Mg<sub>2</sub>TeSe (R3m)
functional: HSEsol
formation enthalpy: -1.19 eV/atom

AlSiSe3 (P-31m)
functional: r2SCAN
volume per atom: 23.9 Å^3/atom

chalcopyrite CuGaTe<sub>2</sub>
functional: r2SCAN
m<sub>h</sub>* along the heaviest direction: 0.45 mₑ
vertical energy spacing from the valence band edge to the next band below: 0.05 eV
minimum VB1–VB2 splitting over states near the VBM: 0.00 eV
magnitude of the exchange splitting of the valence band edge: 0.00 eV
experiment: CuGaTe2 (I-42d): hole mass 0.65 m_e (powder, doped, 300 K, density-of-states mass from measured Seebeck and Hall data)

Bi<sub>7</sub>Ta<sub>3</sub>O<sub>18</sub> (C2/m)
functional: r2SCAN
magnetic moment: 0.00 μB per atom

Nb<sub>3</sub>WTe<sub>2</sub>S<sub>6</sub> (Imm2)
functional: rev-vdW-DF2
volume per atom: 20.9 Å^3/atom

NiMnFeS<sub>4</sub> (Imma), (110) face
functional: r2SCAN
E<sub>surf</sub>: 0.55 J/m^2

WOI<sub>2</sub>Br (P4<sub>2</sub>/mnm), (310) face
functional: r2SCAN
E<sub>surf</sub>: 0.05 J/m^2

Pd2Ge (I4/mmm)
functional: r2SCAN
volume per atom: 16.4 Å^3/atom

Ga4Sb2O9 (Pbam)
functional: HSE06
calculated E<sub>g</sub>: 4.05 eV

MnCo2Al4 (R-3m)
functional: r2SCAN
B<sub>0</sub>: 145 GPa

Cu<sub>2</sub>CdSiS<sub>4</sub> (Pmn2<sub>1</sub>)
functional: HSE06
remark: without LO-TO splitting
highest phonon wavenumber at q = 0 (without LO–TO splitting): 531 1/cm

GdTeCl (Pmmn)
functional: r2SCAN
crystal density: 5.03 g/cm3
formation energy ΔE<sub>cp</sub> relative to the most competing phases: 31 meV atom⁻¹
atomisation energy per atom: 4.57 eV/atom